Compound, Symmetry, Case, Method, Remark, Result, observed
Mg4HgS2Se3, R3m, -, PBEsol, -, lowest optical phonon at the zone centre (negative if imaginary) 22.22 cm⁻¹, -
K3GeSe3, C2/m, (010) plane strained biaxially by -1.2%, GLLB-SC, -, calculated smallest direct gap 3.390 eV, -
1T-niobium diselenide, -, at a pressure of 8 GPa, LDA, -, lowest optical phonon at the zone centre (negative if imaginary) 165.8 cm⁻¹, -
LiIr, P-6m2, -, vdW-DF, -, volume 13.8 Å³ per atom, volume = 13.36 Å³/atom (diffraction)
Zr2N, P42/mnm, -, WC, -, calculated band gap 0.00 eV, -
B2CTe, I-42d, -, HSE06, -, calculated band gap 0.92 eV, -
Cs2MoOBr5, I4mm, -, r2SCAN, -, largest spin moment on one atom 0.475 μB, -
CaHfO3, R-3, -, HSE06+BSE, -, binding energy of the lowest direct exciton 0.848 eV; energy of the lowest bright exciton 5.902 eV; refractive index at 589 nm with excitons 2.017, -
Pt4SiGe3, Pm, -, r2SCAN+SOC, -, volume 16.1 Å³ per atom, -
Pt2SeS, Fmmm, -, HSE06, -, energy of mixing from PtS and PtSe in the P42/mmc structure 24.23 meV/atom, -
ZnCd3SSe2Te, P1, -, r2SCAN, -, volume 27.7 Å³ per atom, -
CuNi4AlP, P4/mmm, on the lattice of PdNi4AlP, PBEsol, -, phonon-limited resistivity at 300 K 9.3 μΩ cm, -
B4P2NSb, P-4m2, -, rev-vdW-DF2, -, lowest optical phonon at the zone centre (negative if imaginary) -248.9 cm⁻¹, -
HfAuIn, F-43m, -, PBEsol, -, formation energy -0.44 eV per atom, -
CdHg2ZnS4, Cm, -, rMS-RPBEl, -, calculated band gap 0.63 eV, -
LaNaOTe, P4/nmm, -, r2SCAN, doubtful, hole mass (harmonic mean over directions) 0.665 m_e, -
LT-zirconium molybdate, -, (001) plane strained biaxially by -1.6%, PBEsol, -, calculated smallest direct gap 3.275 eV, -
potassium sulphide, Pnma, -, DD-r2SCANH+SOC, -, calculated band gap 4.68 eV, -
aluminum monotelluride, R-3m, (0001) plane strained biaxially by +1.5%, rev-vdW-DF2, -, volume 32.2 Å³ per atom, -
W2O3, P63/mmc, -, HSE06+D3(BJ), -, formation energy -0.89 eV per atom, -
AgZn4Al2, C2/m, -, PBEsol, without LO-TO splitting, highest zone-center phonon 484 cm⁻¹, -
AuCd-type MoIr, -, "+2% biaxial strain in (001), no Poisson relaxation", HSEsol+SOC, -, "density of states within about 0.2 eV of the Fermi level 0.533 states/eV per atom; mean Fermi velocity 6.212 10⁵ m/s; energy relative to the unstrained cell 30.66 meV/atom; mean in-plane stress, positive in tension 16.38 GPa", -
TiMo2N, P4/nmm, -, HSE06, without LO-TO splitting, highest zone-center phonon 652 cm⁻¹, -
TiNi4Al5, P4/mmm, using the CoNi4Al5 cell parameters, r2SCAN, -, resistivity from phonons at 300 K (in the basal plane) 8.746 μΩ cm; resistivity from phonons at 300 K (along c) 19.45 μΩ cm; electron-phonon coupling constant λ 0.240; electrons' mean free path at 300 K 12.72 nm, -